According to GW (G₀W₀@PBEsol), GaInBN3 (space group P3m1) has a computed band gap of 1.6 eV.

At the PET-OMat-S (machine-learned potential) level, Ag3Cu3Sn2 (space group Amm2) ((010) biaxial strain, ε = -1%) shows a volume of 17 Å³ per atom.

At the GGA-PBEsol level, SrHfB4C4 (space group P4/m) shows a formation energy of -0.3 eV per atom.

According to GGA-PBEsol, Ti2GeSi3 (space group C222) (+1.5% uniaxial strain along [001]) (remark: doubtful: the average over energy may be far from the value at the Fermi level itself, and can even change the other way) has a density of states within about 0.4 eV of the Fermi level of 0.371 states/eV per atom.

At the GGA-PBE level, double perovskite MgLa2TiO6 ((001) biaxial strain, ε = +3%) shows a volume of 13 Å³ per atom. When unstrained MgLa2TiO6 (P21/c) is measured, the volume is 12.10 Å³/atom (diffraction).

According to MACE-MPA-0+D3(BJ) (machine-learned potential), a two-dimensional (2D) nanosheet of molybdenum diselenide (MoSe2) (under an in-plane biaxial strain of -1%) has a lowest optical phonon at the zone centre (negative if imaginary) of 156.7 cm⁻¹.

According to LDA, Heusler MnNi2Si has a density of states within about 0.2 eV of the Fermi level of 0.710 states/eV per atom, a mean Fermi velocity of 3.740 10⁵ m/s, a spin polarisation near the Fermi level of -28.87 % and a largest spin moment on one atom of 2.973 μB.

At the PET-OMat-S (machine-learned potential) level, Hg8S7Se (space group P3m1) shows a volume of 27 Å³ per atom.

According to LDA, Na2BaMgP2O8 (space group P-3m1) (remark: doubtful: it includes the strain energy of another functional's geometry) has a formation energy of -2.8 eV per atom.

At the r²SCAN level, WRuO4 (space group Cmmm) ((010) biaxial strain, ε = -3%) shows a density of states within about 0.2 eV of the Fermi level of 0.382 states/eV per atom.

According to LDA, a sheet of GeP (+0.75% biaxial strain in its plane) (remark: without LO-TO splitting) has a highest zone-center phonon frequency of 374 cm⁻¹.

According to GGA-PBE, Zr3O (space group P6322) has a density of states within about 0.2 eV of the Fermi level of 0.696 states/eV per atom.